First-principles data

[r²SCAN] TiSi (010) (Cmmm), slab thickness = 6.3 Å: work function = 3.55 eV
[r²SCAN] RuSc, (110)-oriented slab, ~9 Å thick, outermost Sc replaced by Hf: work function = 4.30 eV
[PBEsol] θ-CuAl2 (101), slab thickness = 9.4 Å: work function = 4.59 eV
[rSCAN] W3Ge2Si4 (C2/m), (001) surface, 4.5 Å film: work function = 4.91 eV
[PBEsol] Sn3Si2CGe4 (100) (Imm2), slab thickness = 6.0 Å: work function = 4.63 eV
[PBE] bcc Fe (Im-3m), (110) surface, 5.9 Å film: work function = 4.88 eV [experiment: work function = 5.05 eV (bcc, single crystal, (110) face)]
[PBEsol] ZrHf4C5 (100) (C2/m), slab thickness = 14.1 Å: work function = 3.83 eV
[LDA] ZrHfS3Te (Cm), 2D form, layer number N = 1 (remark: doubtful): work function = 5.25 eV
[PBEsol] Ti8CN3 (100) (Cmmm), slab thickness = 10.4 Å: work function = 3.51 eV
[LDA] VZrSi2 (100) (Pmn21), slab thickness = 3.7 Å: work function = 4.29 eV
[rev-vdW-DF2] VTaC2 (R-3m), (10-10) surface, 4.4 Å film: work function = 4.33 eV
[PBE+rVV10L] LiBaBi (P-6m2), (11-20) surface, 12.1 Å film: work function = 3.04 eV
[PBE] HfO2, neutral Hf vacancy in a sheet, 36-atom cell: work function = 7.97 eV
[LDA] ZnCuAsBr (R3m), 2D form, number of layers: 2 (remark: doubtful): work function = 5.26 eV
[PBEsol] MoWGe2Si2 (100) (C2/m), slab thickness = 4.0 Å: work function = 4.50 eV
[PBEsol] AlP (R-3m), (0001) surface, 19.7 Å film: work function = 4.65 eV
[PBE] ZnHf4Si (100) (I422), slab thickness = 6.6 Å: work function = 3.14 eV
[PBEsol] Ni2GeSi (Pmn21), (100) surface, 6.8 Å film: work function = 4.74 eV
[PBE] Al5Cu3Ir (010) (Imm2), slab thickness = 6.5 Å: work function = 4.39 eV
[RPBE] D019 Co3Mo (10-10) (P63/mmc), slab thickness = 13.3 Å: work function = 4.06 eV
[PBE+D3(BJ)] CuSnO2 (P4mm), 2D form, layer number N = 1 (remark: doubtful: the k-mesh, or the interpolation on it, may be too coarse): work function = 5.06 eV
[PBEsol] CSi3 (R3m), (11-20) surface, 9.9 Å film: work function = 4.75 eV
[PBEsol] TaNbN2 (P-6m2), (11-20) surface, 5.9 Å film: work function = 3.86 eV
[PBEsol] beta-WP2 (010), slab thickness = 11.2 Å: work function = 4.93 eV
[PBEsol] InCa (100) (I4/mmm), slab thickness = 7.3 Å: work function = 3.92 eV
[r²SCAN] AlMoTiC (11-20) (P-3m1), slab thickness = 7.6 Å: work function = 3.60 eV
[LDA] ReSTe (R3m), sheet, 1 layer (remark: doubtful): work function = 4.88 eV
[LDA] hexagonal close-packed Pb (0001), slab thickness = 14.6 Å: work function = 3.99 eV [experiment: Pb (Fm-3m): work function = 4 eV (photoelectric)]
[optB88-vdW] NbSSe (R3m), 2D form, number of layers: 4 (remark: doubtful): work function = 5.90 eV
[PBEsol] WHfC (11-20) (P3m1), slab thickness = 7.7 Å: work function = 3.56 eV
[PBE] rock-salt TaC (001), slab thickness = 13.3 Å: work function = 3.57 eV [experiment: work function = 4.3 eV ((001) face, experiment quoted from Aizawa)]
[PBE] arsenopyrite FeAsS (001), slab thickness = 10.5 Å (remark: doubtful): work function = 4.57 eV